Computed values

According to GGA-PBEsol, V$_2$SeTe [C2/m] has a density of 7.099 g cm⁻³, a mean NN distance of 2.530 Å, a b-axis length of 3.772 Å, a cell parameter along the c axis of 6.451 Å, a lattice parameter β (conventional cell) of 118.5 deg and an average Te-site bond length (6 nearest neighbors) of 2.767 Å. At the LDA level, MgZnSe$_2$ [P3m1] shows a ΔE$_f$ of -0.90 eV atom⁻¹. According to MACE-MPA-0 (machine-learned potential), half-Heusler TiNiGe [F-43m] has a bulk elastic modulus of 139 GPa. According to MACE-MPA-0 (machine-learned potential), NbWV$_2$O$_8$ [P2/m] (remark: doubtful: it relaxed to a cell whose proportions differ from the given one's by over 8%) has a Voigt–Reuss–Hill shear modulus of 68.22 GPa and a VRH Young's modulus of 181.2 GPa. At the SevenNet-0 (machine-learned potential) level, cubic GeTe shows a bulk elastic modulus of 59 GPa. Measurements on GeTe (rhombohedral, R3m) find a bulk modulus of 38.7 GPa (ceramic, 300 K, derived from ultrasonic sound velocities). According to rSCAN, gamma′-WCo$_3$ has a theoretical energy gap of 0.00 eV. At the GGA-PBEsol level, Ga$_3$AsSb$_2$ [P3m1] shows a N(E) within ~0.2 eV of E$_F$ of 0.035 states/eV per atom. According to GGA-PBEsol, BaPb$_2$As$_2$O$_8$ [P1] ((010) plane strained biaxially by +2%) has an a-axis length of 5.717 Å, a b-axis length of 5.726 Å, a cell parameter along the c axis of 7.768 Å, a density of 6.829 g cm⁻³, a mean NN distance of 1.888 Å and a d$_{min}$(Pb–first shell) of 2.299 Å. At the GGA-PBEsol level, HfGeO$_4$ [P4/nbm] (remark: without LO-TO splitting) shows a top zone-centre optical mode of 811 cm⁻¹. According to PET-OMAD-S (machine-learned potential), KCuTiN₂ [P4̄m2, tetragonal] (biaxial ε∥ = -0.5%, (001) plane) has a lowest ω$_{opt}$(Γ) (< 0 if imaginary) of 86.24 cm⁻¹. According to LDA, antifluorite Na$_2$Se has a ν$_{VRH}$ of 0.257, a polycrystalline P-wave velocity of 4.249 km s⁻¹, an aggregate shear-wave velocity V$_S$ of 2.430 km s⁻¹ and a Debye temperature (elastic) of 276.6 K. According to GGA-PBE, SiSn2GeO8 [Cmm2] has a direction-averaged hole mass m$_h$ (harmonic mean) of 1.562 m₀.